First-principles data

r²SCAN predicts that TiNbN [P3m1] has a ΔH_f of -1.25 eV/atom.
PBEsol predicts that MoCoNiCu [I-4m2] has a ΔH_f of 0.08 eV/atom.
PBEsol predicts that TaNbC2 [P4/mmm] (superlattice with 1/1 periodicity) has a ΔH_f of -0.66 eV/atom.
revTPSS gives SrCaMg4Sb4 [C2/m] a ΔH_f of -0.77 eV/atom.
PBEsol gives NbFeSb [F-43m] a ΔH_f of -0.42 eV/atom.
MACE-MPA-0 (machine-learned potential) predicts that VNb [Pm-3m] has a ΔH_f of 0.05 eV/atom.
PBEsol gives Ru2MoNi [P-6m2] a ΔH_f of 0.13 eV/atom.
PW91 gives HfMo2 [Fd-3m] a ΔH_f of -0.17 eV/atom. Measurements on it find a formation enthalpy of -19.2 kJ/mol (powder, high-temperature direct synthesis calorimetry).
PBEsol gives TaV2CN2 [P3m1] a ΔH_f of -0.93 eV/atom.
PBE gives InMgBi [P4/nmm] (remark: doubtful: it includes the strain energy of another functional's geometry) a ΔH_f of -0.10 eV/atom.
AM05 predicts that CdIrSi3 [I4mm] has a ΔH_f of -0.19 eV/atom.
PBEsol gives Ru3Rh [P-6m2] a ΔH_f of 0.00 eV/atom.
PBEsol predicts that IrPt [P-6m2] has a ΔH_f of 0.18 eV/atom.
MACE-MPA-0 (machine-learned potential) predicts that CaCS3 [R-3c] (remark: doubtful: it relaxed to a cell whose proportions differ from the given one's by over 8%) has a ΔH_f of -0.60 eV/atom.
r2SCAN+D3(BJ) predicts that CuAgAl2S4 [I-4] (remark: doubtful: it includes the strain energy of another functional's geometry) has a ΔH_f of -0.97 eV/atom.
vdW-DF2 gives TiNbCu2 [Pmmm] a ΔH_f of 0.03 eV/atom.
LDA gives Hf2TaC2N [P-3m1] a ΔH_f of -1.41 eV/atom.
MACE-MPA-0 (machine-learned potential) gives Ga2InAs2Sb [I-4m2] a ΔH_f of -0.23 eV/atom.
PBEsol predicts that shandite-type Ni3Pb2Se2 [R-3m] has a ΔH_f of -0.27 eV/atom.
LAK gives CdHgS2 [P3m1] a ΔH_f of -0.50 eV/atom.
r²SCAN predicts that ScCdGe [P63mc] has a ΔH_f of -0.37 eV/atom.
PBEsol gives rutile-type OsO2 (remark: doubtful) a ΔH_f of -0.98 eV/atom. Measurements on it find a formation enthalpy of -70.4 kcal/mol (298 K).
WC gives HfTi2C3 [P-3m1] a ΔH_f of -0.90 eV/atom.
PET-OMAD-S (machine-learned potential) gives Ta2AsP [Pc] a ΔH_f of -0.80 eV/atom.
PBEsol gives ScAg2Mg [Fm-3m] a ΔH_f of -0.30 eV/atom.
PBEsol predicts that Sc2AlN3 [I4/mmm] has a ΔH_f of -1.74 eV/atom.
r²SCAN gives VMoC [R3m] (remark: doubtful: it includes the strain energy of another functional's geometry) a ΔH_f of -0.29 eV/atom.
PET-OMAD-S (machine-learned potential) predicts that RuAl [P63/mmc] has a ΔH_f of -0.36 eV/atom. In the lab, RuAl (Pm-3m) shows a formation enthalpy of -120 kJ/mol.
rSCAN gives Ti4Al2CN [P-3m1] (remark: doubtful: it includes the strain energy of another functional's geometry) a ΔH_f of -1.08 eV/atom.
PBEsol gives TaNbP2 [P4/mmm] a ΔH_f of -0.60 eV/atom.
PBEsol gives scheelite SrWO4 [I41/a] a ΔH_f of -2.71 eV/atom. In the lab, it shows a formation enthalpy of -393 kcal/mol (298 K).
r²SCAN predicts that Al2PN [R3m] has a ΔH_f of -0.83 eV/atom.